| Crystal | Symmetry | System | experiment | Method | Remark | Result |
|---|---|---|---|---|---|---|
| Al4TaTi | Amm2 | (010)-plane biaxial strain: -1% | - | GGA-PBE | - | density of states within about 0.2 eV of the Fermi energy 0.418 states/eV per atom; strain-induced change in total energy 2.384 meV/atom; mean in-plane stress (negative in compression) -2.458 GPa |
| BaCaO6Sn2 | P4/mmm | - | - | GGA-PBEsol | doubtful | directional harmonic mean hole mass ⟨1/mh*⟩⁻¹ 0.981 mₑ |
| O8Si3Zr | P-4m2 | at the lattice parameters of GeSi3O8 | - | r²SCAN | - | average distance from each atom to its closest neighbor 1.583 Å; average Zr-site bond length (4 nearest neighbors) 1.863 Å |
| cubic Laves phase LuAl2 | Fd-3m | -0.75% biaxial strain in the (001) plane | - | revPBE | - | density of states within about 0.2 eV of the Fermi energy 0.573 states/eV per atom |
| AgAuCu4Sn4 | Pm | - | - | optB88-vdW | - | atomic volume 19.4 Å³ per atom |
| InGaN2 | Cm | -1.5% uniaxial strain along [010] | - | GGA-PBEsol | doubtful: the gap is so narrow that the bands may be inverted | directional harmonic mean hole mass ⟨1/mh*⟩⁻¹ 0.139 mₑ |
| Ni3PdSi4 | Pm | - | - | PET-OMat-S (machine-learned potential) | - | lowest q = 0 optical phonon frequency ν_opt (minus sign if imaginary) 124.7 cm^-1 |
| WMoS2Se2 | P-6m2 | -1% uniaxial strain along [1-100] | WMoS2Se2 (alloy, P63/mmc): optical gap = 1.74 eV (nanostructure, UV-Vis absorbance) | PBE+D3(BJ) | - | computed lowest direct band-gap energy E_dir 0.724 eV |
| As2CaGeZn | P-6m2 | - | - | LDA | - | density of states within about 0.2 eV of the Fermi energy 0.071 states/eV per atom |
| Al6NbTi | C2/m | - | - | LDA | - | formation enthalpy -0.43 eV atom⁻¹ |
| HfS3SeSn | - | 2D form | - | rev-vdW-DF2 | doubtful | work function 6.31 eV |
| cubic SrTiO3 | Pm-3m | -3% biaxial strain in the (111) plane | SrTiO3 (Pm-3m): electron mass = 1.3 m_e (density-of-states, degenerate n-type, Schottky barrier tunnelling) | GLLB-SC | - | electron band mass 0.70 mₑ |